When Bi2Ge3Te6 (R-3m) is measured, the band gap is 0.24 eV (0 K). We ran HSE06 on Bi₂Ge₃Te₆ [R3̄m] and found that its calculated band gap is 0.98 eV.
We ran PBE on Li₃TlI₄ [I4̄2m] and found that its volume is 39.2 Å³ per atom.
When Al₃BP₄ [P6₃mc] is calculated with HSE06, the calculated least direct gap is 1.71 eV.
When BaCdBiAs [I4/mmm] is calculated with r²SCAN, the net moment is 0.00 μB per atom.
When BaPbNi2O6 [P312] is calculated with r²SCAN (remark: the magnetic order is undecided), the largest atomic moment is 1.56 μB, the magnetisation is 0.16 T and the lead of parallel spins over the best other order is 0.0 meV per magnetic atom.
We ran r²SCAN+rVV10 on CsSnVSe₄ [P1̄] and found that its density is 4.53 g/cm³ and its cohesive energy is 3.73 eV/atom.
When LiHgVO₄ [Ima2] is calculated with r²SCAN, the energy of formation is -1.90 eV per atom.
We ran r²SCAN+U on Cs₂CrBr₄ [P4/mmm] and found that its volume is 44.1 Å³ per atom.
We ran r²SCAN+rVV10 on RaAg₂HgSb₂ [P2₁/m] and found that its density is 8.68 g/cm³, its energy above competing phases is 41 meV/atom, its cohesive energy is 2.79 eV/atom and its states at Fermi level is 0.25 per eV per atom.
When LiMnF₃ [P2₁] is calculated with r²SCAN, the density is 3.38 g/cm³, the energy above competing phases is 36 meV/atom and the cohesive energy is 4.46 eV/atom.
We ran r²SCAN on Co₂F₇ [Cm] and found that its largest atomic moment is 3.18 μB, its magnetisation is 0.10 T and its lead of parallel spins over the best other order is -10 meV per magnetic atom.
When Li2HfI6 [R3] is calculated with r²SCAN+rVV10, the energy above competing phases is 35 meV/atom.
We ran HSE06 on Cs₂AgAuS₂ [C2/m] and found that its calculated least direct gap is 3.11 eV.
When lithium orthovanadate [P4̄3n] is calculated with r²SCAN+U, the density is 2.76 g/cm³.
As measured, KYbO2 (R-3m) has a saturation moment per atom of 0.3675 μB (powder, 0.54 K, pulsed-field magnetization). When KYbO₂ [R3̄m] is calculated with r²SCAN, the net moment is 0.25 μB per atom.
We ran HSE06 on Ba₂BiAt [P6₃/mmc] and found that its calculated band gap is 1.55 eV.
We ran r²SCAN on WRuB₂ [Imm2] and found that its energy of formation is -0.18 eV per atom.
We ran r²SCAN on CoBeSi [Imm2] (no spin) and found that its shear modulus is 137 GPa and its Young's modulus is 337 GPa.
We ran r²SCAN on WCr2Si6 [Fmmm] and found that its bulk modulus is 217 GPa.
When LaNb₃O₆ [Cm] (gap: HSE06, wavelength: 589, thickness: 500) is calculated with r²SCAN with independent particles and HSE06's gap, at 589 nm, the refractive index at 589 nm, if that lies below the direct gap is 3.20 and the birefringence at 589 nm, if that lies below the direct gap is 1.187.
When NdMg₂Si₂ [P4/mmm] is calculated with PBE (remark: 4f moments left out), the net moment is 0.00 μB per atom.
We ran r²SCAN+U on Co₂PdF₆ [P4₂/mnm] and found that its net moment is 0.00 μB per atom.
When InSn₄ [P6/mmm] is calculated with r²SCAN, the volume is 27.3 Å³ per atom.
When K₂TaVN₄ [C222₁] (spin-unpolarized) is calculated with r²SCAN+rVV10, the density is 4.45 g/cm³ and the cohesive energy is 5.33 eV/atom.
We ran PBE on CeNiSn [Pnma] and found that its calculated band gap is 0.00 eV.
When Mg2MnO3 [C2/m] is calculated with r²SCAN+U, the energy of formation is -2.67 eV per atom.
When Ba(OH)F·H₂O [Pm] is calculated with r²SCAN+rVV10, the energy of formation is -2.04 eV per atom.
In the lab, HgCr2O4 (Fd-3m) shows an ordered moment of 1.74 μB (for Cr, assuming a single magnetic phase, at a low temperature, by neutron diffraction, on a polycrystal). We ran HSE06 on spinel mercury chromite and found that its largest atomic moment is 2.50 μB, its magnetisation is 0.86 T and its lead of parallel spins over the best other order is 0.0 meV per magnetic atom.
When NaN3 [R-3m] is calculated with HSE06, the calculated band gap is 5.48 eV.
When Rb₂CoI₄ [P2₁/m] is calculated with PBE, the largest atomic moment is 2.30 μB, the magnetisation is 0.00 T and the lead of parallel spins over the best other order is -3 meV per magnetic atom.
When K₂CaSnO₄ [I4̄] is calculated with r²SCAN, the calculated band gap is 3.32 eV.
When Lu₂Zr₃Ga₄ [Cmcm] is calculated with r²SCAN, the density is 8.16 g/cm³, the cohesive energy is 4.68 eV/atom and the states at Fermi level is 0.92 per eV per atom.